Computed values

At the PBEsol level, a (0001)-oriented Rh3Si2 surface in P-3m1, #164 (10.1 Å slab) shows a N(E) within ~0.2 eV of E_F of 0.543 states/eV per atom.

In experiments on MgSiN2 (Pna21), the shear modulus is 113 GPa (powder) and the Young's modulus is 281 GPa (ceramic). At the PET-OMAD-S (machine-learned potential) level, magnesium silicon nitride (MgSiN2) in P3m1, #156 shows a G_Hill of 85.71 GPa, a modulus of elasticity (Hill average) of 217.6 GPa, a C11 of 296.9 GPa, a C12 of 112.1 GPa, a C13 of 69.21 GPa and a C33 of 320.8 GPa.

In experiments on MgF2 (P42/mnm), the formation enthalpy is -1123.4 kJ/mol, or -3.8811 eV/atom (298 K). According to PW91, rutile magnesium difluoride (remark: doubtful: it includes the strain energy of another functional's geometry) has a formation enthalpy of -3.6 eV atom⁻¹.

According to rev-vdW-DF2, a (110)-oriented Hf2CN surface in P4/mmm, #123 (6.8 Å slab) has a surface energy σ of 2.0 J/m2.

According to EAM (force field), FeCoNi2 in Pmmm has a bulk modulus B_0 of 163 GPa.

According to PBE, the point defect P_Ge (site 1 of 3) in SnGe in P3m1, #156 (sublattice concentration 1/12) has a N(E) within ~0.4 eV of E_F of 0.195 states/eV per atom.

According to r2SCAN, a neutral N interstitial in Ta2NbN3 in P-62c (36-atom cell, from the pure elements) (remark: doubtful: it includes the strain energy of another functional's geometry) has a defect formation energy of 1.0 eV.

According to PBE, a (11-20)-oriented Ge5SiC2 surface in P3m1, #156 (3.6 Å slab) (remark: doubtful: it includes the strain energy of another functional's geometry) has a surface energy σ of 0.4 J/m2.

According to WC, a (11-20)-oriented Zn2SSe surface in R3m, #160 (4.0 Å slab) (remark: doubtful: it includes the strain energy of another functional's geometry) has a surface energy σ of 0.4 J/m2.

According to RPBE, the (010) surface of monoclinic HfO2 in P21/c (7.8 Å film) (remark: doubtful: it includes the strain energy of another functional's geometry) has a surface energy σ of 2.3 J/m2.

According to PBEsol, a (010)-oriented Fe3CoPtNi surface in Amm2, #38 (7.4 Å slab) (remark: doubtful: it includes the strain energy of another functional's geometry) has a surface energy σ of 2.6 J/m2.

At the PBE level, the (010) surface of NiSb2 in Pnnm (15.7 Å film) shows a N(E) within ~0.2 eV of E_F of 0.493 states/eV per atom.

According to SCAN, the neutral point defect La_Co in LaCo2B2 in I4/mmm, #139 (25-site supercell) has a N(E) within ~0.4 eV of E_F of 0.531 states/eV per atom.

At the PBEsol level, a (100)-oriented PtNiSi2 surface in Pmn21, #31 (5.3 Å slab) shows a N(E) within ~0.2 eV of E_F of 0.450 states/eV per atom.

At the PBEsol level, the (11-20) surface of lead monosulfide (PbS) in P63mc, #186 (8.2 Å slab) shows a surface energy σ of 0.3 J/m2.

At the LDA level, the point defect Si_N (next to 1 Ga and 3 In) in InGaN2 in P3m1, #156 (at a (0001) biaxial strain of +0.75% (ordered structure's axes), site fraction 1/18) (remark: doubtful) shows a total spin moment per cell of 0.166 μ_B and a highest spin moment of any atom of 0.024 μ_B.

Experiment gives ZrC (Fm-3m) a = 4.693 Å (fcc) and a density of 6.44 g/cm³. At the PBE level, cubic zirconium(IV) carbide shows a cell length a of 4.710 Å, a mass per unit volume of 6.562 g/cc, a mean nearest-neighbour distance of 2.355 Å and an avg. distance from Zr to its 6 NNs of 2.355 Å.

When MgCr2O4 (I41/amd) is measured, the ordered moment is 1.94 μB (for Cr, neutron diffraction). According to rSCAN, magnesium chromite (MgCr2O4) in I41/amd, #141 has a highest spin moment of any atom of 2.830 μ_B.

According to PBEsol, the point defect Cl_S (4-fold site) in GdFeO3-type barium zirconium trisulfide (4.17% Cl doping) (remark: doubtful) has a total spin moment per cell of 0.230 μ_B and a highest spin moment of any atom of 0.032 μ_B.

At the r2SCAN level, Y4As2S3 in P-6m2, #187 shows a bulk modulus B_0 of 69 GPa.

According to vdW-DF-cx, Ta substituting for W (site 2 of 4) in W4Re3 in I4mm (25% Ta) has a N(E) within ~0.4 eV of E_F of 0.750 states/eV per atom.

At the LAK level, the (100) surface of NaMgAs in P4/nmm (10.9 Å film) shows a valence band maximum below the vacuum level of 4.4 eV.

According to PBEsol, PtNi3Si4 in R3, #146 has a N(E) within ~0.4 eV of E_F of 0.393 states/eV per atom.

According to MACE-MPA-0 (machine-learned potential), a (11-20)-oriented Ba2PCl surface in R-3m, #166 (4.6 Å slab) has a surface energy σ of 0.5 J/m2.